Simulation summary

1. L10 FePd (space group P4/mmm), external pressure of 1.5 GPa: AM05 electronic DOS in a window of about ±0.2 eV centered on the Fermi energy 0.640 states/eV per atom, Fermi velocity averaged over the Fermi surface 4.871 10⁵ m/s, spin polarization ratio near the Fermi energy -57.34 %, maximum atom-resolved spin moment 2.858 μB, ΔH relative to the CsCl structure type -144.9 meV per atom [measured: FePd (P4/mmm) at ambient pressure: ordered moment 3.01 μB (for Fe, extrapolated from room temperature to 0 K, by neutron diffraction)]
2. TaNbC (space group P3m1): PET-OMAD-S (machine-learned potential) ΔE<sub>f</sub> -0.60 eV atom⁻¹
3. YScInN<sub>3</sub> (space group I4mm), -1% isotropic strain within the (100) plane: PBEsol average volume per atom 12.6 Å^3/atom
4. SiGe (space group Pmma): AM05 computed energy gap 0.32 eV [measured: Si0.5Ge0.5 (alloy, amorphous): optical gap 1.45 eV (film, hydrogenated a-Si,Ge:H, about 50 at.% Ge, glow discharge, Tauc plot)]
5. zinc-blende InAs, -2% isotropic strain within the (001) plane: PET-OMat-S (machine-learned potential) softest optical mode frequency at q = 0 (negative if unstable) 202.9 1/cm
6. YInN<sub>2</sub> (space group P4/mmm): r²SCAN bulk modulus 169 GPa
7. TiTaCSi (space group R3m): WC (remark: doubtful: it includes the strain energy of another functional's geometry) ΔE<sub>f</sub> -0.63 eV atom⁻¹
8. ScAlO3 (space group R32), +1.5% biaxial strain in the (11-20) plane: HSE06 computed energy gap 6.32 eV
9. Ta<sub>3</sub>Ti<sub>2</sub>C<sub>3</sub>Si<sub>2</sub> (space group R3m): PBEsol electronic DOS in a window of about ±0.2 eV centered on the Fermi energy 0.574 states/eV per atom
10. cubic LaAlO<sub>3</sub> (space group Pm-3m), external pressure of 2 GPa: HSE06@PBE computed lowest direct band-gap energy E<sub>dir</sub> 5.356 eV [measured: LaAlO3 (perovskite, R-3c) at ambient pressure: band gap 5.6 eV]
11. MgPbO<sub>2</sub> (space group P4/nmm), uniaxial strain ∥ [001]: +0.8%: LDA computed lowest direct band-gap energy E<sub>dir</sub> 1.690 eV
12. Nb2S5 (space group I4/mmm): PET-OMAD-S (machine-learned potential) softest optical mode frequency at q = 0 (negative if unstable) -61.45 1/cm
13. ZnWO4 (space group P2/c), -1.5% uniaxial strain along [100]: MACE-MPA-0 (machine-learned potential) strain energy 1.149 meV per atom, uniaxial tensile stress (negative in compression) -2.117 GPa
14. Cs<sub>2</sub>CuGaI<sub>6</sub> (space group Fm-3m): PET-MAD-S 1.6 (machine-learned potential) ΔE<sub>f</sub> -1.07 eV atom⁻¹
15. Sr2HfRuO6 (space group P4/mcc): PBE electronic DOS in a window of about ±0.4 eV centered on the Fermi energy 0.273 states/eV per atom, spin polarization ratio near the Fermi energy -52.02 %, maximum atom-resolved spin moment 1.397 μB, ΔE relative to the I4/m configuration 13.43 meV per atom
16. Li<sub>2</sub>PdH<sub>4</sub> (space group I4/mmm): PBEsol softest optical mode frequency at q = 0 (negative if unstable) 230.9 1/cm, orientationally averaged electronic relative permittivity ε<sub>r</sub>,∞ 5.164, direction-averaged n(0) 2.272
17. CaAl<sub>2</sub>Si<sub>2</sub> (space group P-3m1): PBEsol ΔE<sub>f</sub> -0.31 eV atom⁻¹
18. W2HfS6 (space group P3m1): LDA (remark: doubtful: it includes the strain energy of another functional's geometry) ΔE<sub>f</sub> -1.12 eV atom⁻¹
19. HfN (space group P6<sub>3</sub>/mmc): PBEsol bulk modulus 286 GPa [measured: HfN (Fm-3m): bulk modulus 260 GPa]
20. CrNbO<sub>4</sub> (space group Cmmm): PBEsol electronic DOS in a window of about ±0.2 eV centered on the Fermi energy 0.173 states/eV per atom, spin polarization ratio near the Fermi energy 92.98 %, maximum atom-resolved spin moment 2.914 μB
21. CrNbCN (space group R3m): LDA net magnetization 0.42 μ_B/atom
22. CdZn3S2Se2 (space group P3m1), at 2 GPa: HSE06+D3(BJ)-ATM computed lowest direct band-gap energy E<sub>dir</sub> 1.820 eV
23. NbWReS<sub>6</sub>, sheet, uniaxially strained in-plane by +0.5%, normal to a shortest lattice vector: HSE06@PBE VBM depth below vacuum 5.96 eV
24. GaInN<sub>2</sub> (space group P3m1): PBEsol average volume per atom 13.4 Å^3/atom